Zr3Ga (space group Pm-3m) by SevenNet-0 (machine-learned potential) => energy of formation -0.32 eV/atom
HfO2 (space group Pbcn), -1.5% uniaxial strain along [001] by GW (G₀W₀@r2SCAN) => calculated band gap 6.81 eV; vs expt.: unstrained HfO2 (phase not stated): band gap 5.9 eV
In₃Ga₄AlN₈ (space group Pm, monoclinic) by LDA (remark: doubtful: it includes the strain energy of another functional's geometry) => energy of formation -0.62 eV/atom
ZrFeCo₄ (space group F4̄3m, cubic) by r²SCAN => density of states within about 0.2 eV of the Fermi level 0.760 states/eV per atom, spin polarisation near the Fermi level -47.36 %, largest spin moment on one atom 3.084 μB
KLiNb₂O₆ (space group R3, rhombohedral) by DD-r2SCANH => calculated smallest direct gap 6.917 eV
Si₂H₈N₂ (space group P2₁/c, monoclinic) by HSE06+D3 => calculated band gap 4.07 eV
Ba3Fe2GeO9 (space group P-3m1) by M06-SX => net moment 0.53 μB/atom
C₉H₅N (space group P1̄, triclinic), under 0.5 GPa by rVV10 => volume 10.4 Å³/atom; vs expt.: C9H5N (P-1) at ambient pressure: volume 11.28 Å³/atom (120 K, diffraction)
ZrTa₂SiC₄ (space group P3m1, trigonal) by r2SCAN-L => volume 13.7 Å³/atom
SrRuO₃ (space group P2₁/m, monoclinic) by PBEsol (remark: doubtful) => mean electronic relative permittivity 8.973, long-wavelength refractive index (mean over directions) 2.995
Pt₂TaS₆ (space group C2/m, monoclinic) by r2SCAN+rVV10 => energy of formation -0.68 eV/atom
Be₂Si₂SbAs₃ (space group C2, monoclinic) by DD-r2SCANH => onset of strong absorption (10 per μm) 2.839 eV, reflectance at 589 nm 31.79 %, refractive index at 589 nm 3.585, extinction coefficient at 589 nm 0.021, refractive index at 193 nm 1.746, extinction coefficient at 193 nm 2.962
GaAl₂BN₄ (space group P2/m, monoclinic) by MS0 => calculated band gap 2.25 eV
SbOBr (space group P4/nmm, tetragonal), biaxially strained by +4.5% in the (001) plane by HSE06+D3 => strain normal to the (001) plane -5.448 %
C₂H₈FN₄O₄P (space group Cc, monoclinic), under 4.5 GPa by PBEsol+D3(BJ) => calculated band gap 4.86 eV
Co₅CuAl₄ (space group P4/mmm, tetragonal), under 10 GPa by PBEsol => net moment 0.06 μB/atom
LaAuCu₄ (space group F4̄3m, cubic) by LDA => density of states within about 0.2 eV of the Fermi level 0.490 states/eV per atom
TiTa₂Cu (space group P4mm, tetragonal) by PET-OMat-S (machine-learned potential) => bulk modulus 147 GPa
MgGeO₃ (space group P4mm, tetragonal) by rev-vdW-DF2 => energy of formation -2.05 eV/atom; vs expt.: MgGeO3 (phase not stated): formation enthalpy -2.5046 eV/atom (298 K)
SnSi5 (space group Fmm2) by MACE-MPA-0 (machine-learned potential) => shear modulus (Hill average) 23.50 GPa, Young's modulus (Hill average) 62.94 GPa, Poisson's ratio (Hill average) 0.339, Vickers hardness (empirical estimate) 3.549 GPa, longitudinal speed of sound in a polycrystal 5.673 km/s, transverse speed of sound in a polycrystal 2.800 km/s
IrAuF₆ (space group R3̄, rhombohedral) by BLYP => net moment 0.25 μB/atom
Ti₃MoAl₂ (space group P3̄m1, trigonal), [0001] axis strained uniaxially by -0.75% by PET-OMAD-S (machine-learned potential) => volume 15.5 Å³/atom
W3S2Se2Te2 (space group P3m1), -3% biaxial strain in the (0001) plane by HSE06+D3(BJ) => calculated band gap 0.32 eV
Ti₇Te (space group Fm3̄m, cubic), under 3 GPa by BEEF-vdW => density of states within about 0.2 eV of the Fermi level 1.364 states/eV per atom
La4PtSeS2 (space group Imma), Imma order with 62% unlike pairs by PBEsol => bulk modulus 80 GPa
ordered PbS₀.₅Te₀.₅ (space group R3m, rhombohedral), biaxially strained by +0.5% in the (0001) plane by PBEsol (remark: doubtful) => mean electron mass 0.12 m_e
AuAgBr₅ (space group C2/m, monoclinic) by vdW-DF-cx (remark: doubtful: it relaxed to a cell whose proportions differ from the given one's by over 8%) => energy of formation -0.37 eV/atom
delafossite AgInO2 (space group R-3m) by r2SCAN50 => calculated band gap 4.69 eV; vs expt.: optical gap 2.1 eV (from a Tauc plot, at an unstated temperature, by diffuse reflectance, on a powder)
C₈H₂Cl₄O₄ (space group C2/m, monoclinic) by LDA => hole mass (harmonic mean over directions) 3.983 m_e
La₂Ni₂SnSiC₂ (space group P4mm, tetragonal) by PET-OMat-S (machine-learned potential) => elastic constant C44 42.44 GPa, Poisson's ratio (Hill average) 0.311, longitudinal speed of sound in a polycrystal 4.957 km/s, transverse speed of sound in a polycrystal 2.595 km/s, elastic Debye temperature 331.4 K
HfTi₃CN₂ (space group P1, triclinic), [100] axis strained uniaxially by -1.6% by HSE06 => volume 11.4 Å³/atom
Cu2HgGeSe2Te2 (space group Amm2) by r²SCAN => volume 25.9 Å³/atom